According to HSE06, wurtzite InAs in #186 (uniaxially strained by +1% along [11-20]) has a volume of 28.6 Å³ per atom. As measured, unstrained InAs (F-43m) has a volume of 27.79 Å³/atom (diffraction).
According to rVV10, AlGa2InP4 in #121 has a volume of 22.4 Å³ per atom.